[HSE06+D3] C6H18BGaO (P21/c), at 1 GPa: lattice parameter a = 10.85 angstrom, lattice constant b = 7.396 angstrom, lattice constant c = 11.90 angstrom, calculated density = 1.453 g/cm3, mean nearest-neighbour (NN) spacing = 1.154 angstrom, shortest O–neighbor distance in the first coordination shell = 1.448 angstrom; vs observed: C6H18BGaO (P21/c): a = 11.531, b = 7.647, c = 12.552 Å (single crystal, 190 K, single-crystal X-ray diffraction, on the paper's own axes)
[GGA-PBEsol] Mn3Fe3Co2Ni2 (P4mm) (remark: doubtful): lattice parameter a = 2.435 angstrom, lattice constant c = 17.53 angstrom, calculated density = 9.068 g/cm3, mean nearest-neighbour (NN) spacing = 2.434 angstrom, shortest Ni–neighbor distance in the first coordination shell = 2.435 angstrom, distance from Ni to its farthest first-shell neighbor = 2.495 angstrom